Calculated properties

Compound & Symmetry & Case & Theory & Remark & Result & experiment \\
\hline
(100)-oriented Fe$_2$As surface & P4/nmm, no. 129 & 3.6 Å film & DFT (PBEsol) & - & work function 4.56 eV & - \\
(11$\bar{2}$0)-oriented β-KBiS$_2$ surface & - & 8.2 Å film & DFT (PBEsol) & - & electron affinity 2.45 eV & - \\
ordered In$_{0.5}$Ga$_{0.5}$Se & P$\bar{3}$m1, no. 164 & - & MACE-MPA-0+D3(BJ) (machine-learned potential) & - & elastic constant C44 11.38 GPa & - \\
(11$\bar{2}$0)-oriented GaBP$_2$ surface & P3m1, no. 156 & 3.5 Å film & DFT-LDA & doubtful: it includes the strain energy of another functional's geometry & surface energy 0.74 J/m² & - \\
GeSi3O8 & Cmmm & - & rVV10 & - & theoretical widest gap near the Fermi level 3.825 eV; theoretical gap between filled and empty levels 3.825 eV & - \\
β-Ge3N4 & P63/m & (0001) surface, 4.6 Å film & DFT (PBEsol) & - & mean distance to the nearest neighbour 1.788 Å; distance between the film's outermost nuclei 3.850 Å; shortest distance between two atoms 1.730 Å & - \\
(11$\bar{2}$0)-oriented K$_2$PdC$_2$ surface & P$\bar{3}$m1, no. 164 & 7.8 Å film & DFT (PBE) & - & mean distance to the nearest neighbour 2.046 Å; distance between the film's outermost nuclei 5.134 Å; shortest distance between two atoms 1.272 Å & - \\
LaPd$_2$Zn & P6$_3$/mmc, no. 194 & neutral missing La atom ($\mathrm{v_{La}}$), 32-atom cell & LAK & - & density of states within about 0.4 eV of the Fermi level 0.423 states/eV per atom & - \\
ScCuSi & - & (10$\bar{1}$0)-oriented slab, about 11 Å thick (on the ordered crystal's own axes), with Mg for the outermost Sc & DFT (PBE) & - & density of states within about 0.2 eV of the Fermi level 0.449 states/eV per atom & - \\
Li$_3$NbS$_4$ & P$\bar{4}$3m, no. 215 & Ag atom occupying a Li lattice site ($\mathrm{Ag_{Li}}$), 1 in 12 & DFT-LDA & - & substitution energy 1.71 eV & - \\
(010)-oriented Ta$_2$O$_5$ surface & Pmmn, no. 59 & 6.5 Å film & DFT (PBEsol) & - & surface energy 0.80 J/m² & - \\
TiMoFe$_2$ & P4/mmm, no. 123 & - & PET-OMat-S (machine-learned potential) & - & lowest optical phonon at the zone centre (negative if imaginary) 152.3 cm⁻¹ & - \\
(11$\bar{2}$0)-oriented Cd$_2$PCl surface & P3m1, no. 156 & 6.4 Å film & SCAN & doubtful: it includes the strain energy of another functional's geometry & surface energy 0.29 J/m² & - \\
ScNbSi$_2$ & Pmc2$_1$, no. 26 & - & DFT (PBE) & - & density of states within about 0.2 eV of the Fermi level 0.267 states/eV per atom & - \\
MnBi2Se2Te2 & R-3m & - & MACE-MPA-0+D3(BJ) (machine-learned potential) & - & shear modulus (Hill average) 18.16 GPa; Young's modulus (Hill average) 47.29 GPa; elastic constant C11 63.34 GPa; elastic constant C12 22.20 GPa; elastic constant C13 31.46 GPa; elastic constant C33 62.40 GPa & - \\
(0001)-oriented Pt$_2$Si$_3$ surface & P6$_3$/mmc, no. 194 & 6.0 Å film & DFT (PBEsol) & - & surface energy 1.37 J/m² & - \\
(100)-oriented ThSbTe surface & P4/nmm, no. 129 & 6.6 Å film & PET-OMat-S (machine-learned potential) & - & surface energy 0.77 J/m² & - \\
FeCoO4 & P2/m & - & optB88-vdW & - & density of states within about 0.2 eV of the Fermi level 0.673 states/eV per atom; spin polarisation near the Fermi level -71.14 %; largest spin moment on one atom 2.038 μB & - \\
BaSrZrSnO6 & I-4 & - & HSE06 hybrid DFT & - & theoretical band gap 5.79 eV & - \\
(11$\bar{2}$0)-oriented ordered Sc$_{0.5}$Al$_{0.5}$N surface & P3m1, no. 156 & 6.7 Å film & PET-MAD-S 1.6 (machine-learned potential) & - & surface energy 1.62 J/m² & - \\
LiCo3Fe3SiGe3 & R3m & - & PET-OMat-S (machine-learned potential) & - & volume 12.3 Å³ per atom & - \\
Mo$_2$S$_2$SeTe & P3m1, no. 156 & P atom occupying a Se lattice site ($\mathrm{P_{Se}}$), 1 in 4 & r2SCAN+D3(BJ) & - & lattice constant a 3.295 Å; lattice constant c 12.71 Å; mean distance from the doped site to its 3 nearest neighbours 2.437 Å; change in volume per atom -1.540 % & - \\
InGaO$_3$ & R$\bar{3}$, no. 148 & neutral missing Ga atom ($\mathrm{v_{Ga}}$), 40-atom cell & revPBE & - & theoretical widest gap near the Fermi level 1.253 eV; theoretical gap between filled and empty levels 0.000 eV & undoped InGaO3 (β-Ga2O3 type, C2/m): band gap = 3.3 eV (approximate) \\
(11$\bar{2}$0)-oriented CdZnSeTe surface & R3m, no. 160 & 4.4 Å film & PBE+D3 & doubtful: it includes the strain energy of another functional's geometry & surface energy 0.37 J/m² & - \\
(010)-oriented SiGe$_2$N$_4$ surface & P2$_1$/m, no. 11 & 7.6 Å film & WC & doubtful: it includes the strain energy of another functional's geometry & surface energy 2.34 J/m² & - \\
GaAl2As3 & Imm2 & (100) surface, 12.1 Å film & DFT (PBEsol) & - & surface energy 0.78 J/m² & - \\
(10$\bar{1}$0)-oriented wurtzite InN surface & P6$_3$mc, no. 186 & 12.3 Å film & PBE+D3 & - & theoretical band gap 0.33 eV & bulk InN (P63mc): band gap = 0.7 eV (photoluminescence) \\
Bi2Te3 & R-3m & sheet, 2 layers & HSE06 hybrid DFT & - & electron affinity 4.35 eV & Bi2Te3 (R-3m): electron affinity = 5.2 eV \\
Zn$_2$Sc$_3$GaO$_8$ & R$\bar{3}$m, no. 166 & - & DFT (PBE) & - & bulk modulus 151 GPa & - \\
(111)-oriented L12 Au$_3$Cu surface & - & 4.6 Å film & SCAN & - & work function 5.32 eV & - \\
YInSi$_2$O$_7$ & C2, no. 5 & - & DFT-LDA & - & formation energy -3.10 eV per atom & - \\
MgZnHf$_4$N$_6$I$_2$ & I4/mmm, no. 139 & - & PW91 & - & formation energy -1.34 eV per atom & - \\